With GGA-PBEsol, we obtain for Ba6AgIn (P-6m2) (external pressure of 1 GPa) (remark: doubtful) a volume of 39.2 Å³/atom. Experiment gives unstrained CdAl2S4 (I-4) a volume of 22.82 Å³/atom (diffraction). Calculations on thiogallate-type cadmium thioaluminate (under biaxial strain of +2.4% in the (110) plane) with r²SCAN yield a volume of 23.4 Å³/atom. Experimentally, unstrained Sr3Ru2O7 (I4/mmm) has a volume of 12.96 Å³/atom (diffraction). With GGA-PBE, we obtain for Sr3Ru2O7 (I4/mmm) (-0.75% biaxial strain in the (100) plane) a volume of 13.3 Å³/atom. In experiments on TaC (Fm-3m), the volume is 11.04 Å³/atom (diffraction). Calculations on TaC (P-62m) with LDA yield a volume of 11.7 Å³/atom.